When LaCo$_{2}$Si (space group #166) (on the lattice of LaPt2Si) is calculated with DFT-PBEsol, the density of states within about 0.2 eV of the Fermi level is 1.259 states/eV per atom, the mean Fermi velocity is 1.980 10⁵ m/s, the spin polarisation near the Fermi level is -26.98 % and the largest spin moment on one atom is 0.260 μB.
We ran DFT-r2SCAN on rock-salt AgF (space group #225) (remark: doubtful) and found that its density of states within about 0.2 eV of the Fermi level is 0.088 states/eV per atom.
When PtCuAl$_{4}$ (space group #123) is calculated with DFT-r2SCAN, the density of states within about 0.2 eV of the Fermi level is 0.342 states/eV per atom.
We ran DFT-PBEsol on Zr2Al (space group I4/mcm) (+0.5% biaxial strain in the (001) plane) and found that its density of states within about 0.2 eV of the Fermi level is 1.101 states/eV per atom, its energy relative to the unstrained cell is 0.564 meV/atom and its mean in-plane stress, positive in tension is 0.497 GPa.
We ran DFT-PBEsol on RbCdSb (space group P4/nmm) (on the lattice of KCdSb) and found that its density of states within about 0.2 eV of the Fermi level is 0.083 states/eV per atom, its shear modulus (Hill average) is 11.82 GPa, its Young's modulus (Hill average) is 31.67 GPa, its elastic constant C11 is 56.69 GPa, its elastic constant C12 is 17.09 GPa and its elastic constant C13 is 24.01 GPa.
We ran DFT-PBE on FeRhNi$_{2}$ (space group #25) and found that its density of states within about 0.2 eV of the Fermi level is 0.869 states/eV per atom, its spin polarisation near the Fermi level is -12.00 % and its largest spin moment on one atom is 3.022 μB.
When Ti$_{2}$IrPdSi$_{4}$ (space group #6) is calculated with DFT-PBEsol, the density of states within about 0.2 eV of the Fermi level is 0.445 states/eV per atom.
We ran LAK on TaSiC$_{2}$ (space group #186) (+3.6% biaxial strain in the (0001) plane) and found that its density of states within about 0.2 eV of the Fermi level is 0.287 states/eV per atom.
We ran revPBE on La$_{2}$AgInSb$_{4}$ (space group #115) (at 6 GPa) and found that its density of states within about 0.2 eV of the Fermi level is 0.467 states/eV per atom.
Experimentally, LaCrGe3 (P63/mmc) has an ordered moment of 1.25 μB (hexagonal BaNiO3-type, for Cr). When LaCrGe$_{3}$ (space group #194) is calculated with DFT-r2SCAN, the density of states within about 0.2 eV of the Fermi level is 0.397 states/eV per atom, the spin polarisation near the Fermi level is 34.09 % and the largest spin moment on one atom is 2.377 μB.
We ran rev-vdW-DF2 on RuCoPtNi (space group Pmmm) and found that its density of states within about 0.2 eV of the Fermi level is 1.680 states/eV per atom, its spin polarisation near the Fermi level is -11.85 % and its largest spin moment on one atom is 1.246 μB.
When SnWSeTe$_{3}$ (space group #156) (at 3 GPa) is calculated with rev-vdW-DF2, the density of states within about 0.2 eV of the Fermi level is 0.401 states/eV per atom.
Measurements on Ir (Fm-3m) find a melting point of 2719 K (CRC Handbook value). We ran DFT-r2SCAN on face-centered cubic Ir and found that its density of states within about 0.2 eV of the Fermi level is 0.894 states/eV per atom, its mean Fermi velocity is 8.036 10⁵ m/s and its melting point is 2316 K.
When MnCoPd$_{3}$Ni$_{3}$ (space group #115) is calculated with DFT-r2SCAN, the density of states within about 0.2 eV of the Fermi level is 0.678 states/eV per atom, the spin polarisation near the Fermi level is -63.39 % and the largest spin moment on one atom is 3.989 μB.
When WC-type NbN (space group P-6m2) is calculated with optB86b-vdW, the density of states within about 0.2 eV of the Fermi level is 0.111 states/eV per atom and the energy relative to the P63/mmc (form 1) structure is -210.7 meV/atom.
We ran SCAN on NiCuAl (space group #107) (-2% biaxial strain in the (100) plane) and found that its density of states within about 0.2 eV of the Fermi level is 0.443 states/eV per atom and its mean Fermi velocity is 6.675 10⁵ m/s.
When Ag$_{4}$CuNiSn$_{2}$ (space group #6) (+1.6% biaxial strain in the (100) plane) is calculated with DFT-PBE, the density of states within about 0.2 eV of the Fermi level is 0.366 states/eV per atom, the energy relative to the unstrained cell is 2.336 meV/atom and the mean in-plane stress, positive in tension is 1.421 GPa.
When TiTaCo$_{6}$ (space group #123) (+2.25% shear strain between [110] and [001]) is calculated with DFT (LDA), the density of states within about 0.2 eV of the Fermi level is 1.118 states/eV per atom, the energy relative to the unstrained cell is 3.287 meV/atom and the shear stress is 4.234 GPa.
We ran DFT (LDA) on Sr$_{2}$TiNbO$_{6}$ (space group #123) (+1.5% biaxial strain in the (001) plane) and found that its density of states within about 0.2 eV of the Fermi level is 0.217 states/eV per atom.
We ran DFT (LDA) on MnFe$_{3}$ (space group #123) and found that its density of states within about 0.2 eV of the Fermi level is 1.254 states/eV per atom, its mean Fermi velocity is 2.363 10⁵ m/s, its spin polarisation near the Fermi level is 47.81 % and its largest spin moment on one atom is 2.086 μB.
We ran DFT-PBEsol on MnP-type FeAs (space group Pnma) (+1.6% biaxial strain in the (001) plane, other dimensions held) (remark: doubtful) and found that its density of states within about 0.2 eV of the Fermi level is 0.350 states/eV per atom and its energy relative to the unstrained cell is 7.622 meV/atom.
We ran DFT-PBE on HfZrNb$_{3}$CN$_{4}$ (space group #44) (-3% biaxial strain in the (001) plane) and found that its density of states within about 0.2 eV of the Fermi level is 0.362 states/eV per atom, its energy relative to the unstrained cell is 31.62 meV/atom and its mean in-plane stress, positive in tension is -15.35 GPa.
When Pb2HfNbO6 (space group P4/mmm) is calculated with DFT-PBEsol, the density of states within about 0.2 eV of the Fermi level is 0.353 states/eV per atom.
When PrOBr (space group P4/nmm) is calculated with DFT-PBE (remark: doubtful: the run may have ended in a false, metastable or unconverged electronic or spin state), the density of states within about 0.2 eV of the Fermi level is 2.396 states/eV per atom, the spin polarisation near the Fermi level is 100 % and the largest spin moment on one atom is 1.890 μB.
We ran DFT-PBE on TaHfC2 (space group R-3m) (on the lattice of TaNbC2) and found that its density of states within about 0.2 eV of the Fermi level is 0.261 states/eV per atom and its mean Fermi velocity is 7.782 10⁵ m/s.
We ran rev-vdW-DF2 on HfSi$_{4}$CGe$_{4}$ (space group #160) and found that its density of states within about 0.2 eV of the Fermi level is 0.445 states/eV per atom.
We ran optB86b-vdW on a 2D sheet of CuSnO$_{2}$ (+0.8% uniaxial strain in its plane, at right angles to a shortest lattice vector) (remark: doubtful) and found that its density of states within about 0.2 eV of the Fermi level is 0.260 states/eV per atom.
When TaW2Mo (space group P2/m) (+2% uniaxial strain along [010], other dimensions held) is calculated with WC, the density of states within about 0.2 eV of the Fermi level is 0.386 states/eV per atom and the mean Fermi velocity is 7.601 10⁵ m/s.
When NbMo (space group R-3m) is calculated with DFT-PBEsol, the density of states within about 0.2 eV of the Fermi level is 0.861 states/eV per atom and the mean Fermi velocity is 6.047 10⁵ m/s.
When cubic ZrN (at 10 GPa) is calculated with SCAN, the density of states within about 0.2 eV of the Fermi level is 0.313 states/eV per atom and the mean Fermi velocity is 10.70 10⁵ m/s.
We ran RPBE on Mn$_{2}$AuZn (space group #123) (remark: not the ground state) and found that its density of states within about 0.2 eV of the Fermi level is 0.574 states/eV per atom, its mean Fermi velocity is 4.649 10⁵ m/s, its spin polarisation near the Fermi level is -41.61 % and its largest spin moment on one atom is 3.705 μB.
We ran DFT-PBEsol on TbAg₂Ga (space group Fm3̄m) and found that its density of states within about 0.2 eV of the Fermi level is 1.983 states/eV per atom, its mean Fermi velocity is 1.334 10⁵ m/s, its spin polarisation near the Fermi level is -82.45 % and its largest spin moment on one atom is 5.758 μB.